compound	space group	system	experiment	method	remark	result
Rb2NbCl6	Fm-3m	-	-	BEEF-vdW	-	N(E) within ~0.2 eV of E_F 1.377 states/eV per atom
WSnS2Se2	P-6m2	-	-	r2SCAN+D3(BJ)	-	mass per unit volume 6.776 g/cm^3; mean NN distance 2.561 Å; cell parameter a 3.439 Å; cell parameter along the c axis 12.55 Å; mean distance d_avg of the 6 nearest atoms from the Sn site 2.561 Å
NiCu6Zn	P4/mmm	+1.5% biaxial strain in the (001) plane	-	DFT-r2SCAN	-	V/N 11.6 Å^3/atom
RuMn	P4/mmm	-	-	DFT-HSE06	doubtful: it relaxed to a cell whose proportions differ from the given one's by over 8%	theoretical E_gap 0.00 eV
strontium orthostannate (Sr2SnO4)	P21/c	-0.8% uniaxial strain along [010]	unstrained Sr2SnO4 (Cmce): optical gap 4.6 eV (roughly, at an unstated temperature, by optical absorption)	DFT-PBEsol	-	theoretical E_gap 2.39 eV
Y2Rh5P2	P4/mmm	-	-	r2SCAN+rVV10	-	V/N 15.9 Å^3/atom
Ti3GeO	Pm-3m	-	-	DFT-r2SCAN	-	magnetic moment per atom 0.60 μ_B/atom
InAl2Sb3	Imm2	+2.25% shear strain between [010] and [100]	-	DFT-r2SCAN	-	lowest Γ-point phonon frequency excluding acoustic modes (imaginary reported as negative) 52.66 1/cm
Ga2Al2Se3S	P3m1	at 2 GPa	-	PET-OMAD-S+D3(BJ) (machine-learned potential)	-	V/N 21.4 Å^3/atom
Mg2ZnSn3O6	Cm	-	-	DFT-r2SCAN	-	orientationally averaged effective hole mass (harmonic average) 0.811 m0
SnSiO4	P312	+3% biaxial strain in the (0001) plane, other dimensions held	-	DFT-r2SCAN	-	mean NN distance 1.772 Å; minimum first-shell coordination distance d_min of Si 1.613 Å; d_max from Si to its first coordination shell 1.651 Å
Fe3Ir2PdNi6	Pmm2	-	-	DFT-HSE06	doubtful	V/N 12.3 Å^3/atom